First-principles data

At the DFT-PBE level, rhombohedral AlLuLa₂O₆ (space group R3, rhombohedral) shows an atomic volume of 14.2 Å3/atom. At the WC level, trigonal Zn₅CdO₆ (space group P3m1, trigonal) (at 4 GPa) shows an atomic volume of 12.1 Å3/atom. According to PET-OMat-S (machine-learned potential), L12 Cu₃Pd (space group Pm3̄m, cubic) has an atomic volume of 12.8 Å3/atom. Experiment gives it a volume of 12.56 Å³/atom (diffraction). According to DFT-PBE, tetragonal ZrO₂ (zirconium dioxide) (space group P4₂/nmc, tetragonal) has an atomic volume of 11.6 Å3/atom. Experimentally, it has a volume of 11.13 Å³/atom (diffraction). According to MACE-MPA-0 (machine-learned potential), TiYSc2O6 (space group R32) has an atomic volume of 12.2 Å3/atom. According to DFT-PBE, β-cobalt (remark: doubtful) has an atomic volume of 10.3 Å3/atom. Experimentally, it has a volume of 11.13 Å³/atom (291 K, diffraction). At the optB88-vdW level, ZrPtSi (space group Pnma) shows an atomic volume of 16.8 Å3/atom. When it is measured, the volume is 16.17 Å³/atom (295 K, diffraction). At the optB88-vdW level, cubic SnRbCsI₆ (space group F4̄3m, cubic) shows an atomic volume of 43.5 Å3/atom. At the PET-OMat-S (machine-learned potential) level, antiperovskite TlY₃C shows an atomic volume of 23.8 Å3/atom. According to AM05, skutterudite iridium triantimonide has an atomic volume of 24.9 Å3/atom. Measurements on it find a volume of 24.76 Å³/atom (diffraction). At the DFT-r2SCAN level, trigonal ordered Sn₀.₇₅Si₁.₂₅GeC (space group P3m1, trigonal) (at 5 GPa) shows an atomic volume of 16.9 Å3/atom. At the DFT-PBE level, rhombohedral BTO (+1% uniaxial strain along [0001]) shows an atomic volume of 13.7 Å3/atom. In experiments on unstrained BaTiO3 (R3m), the volume is 12.85 Å³/atom (diffraction).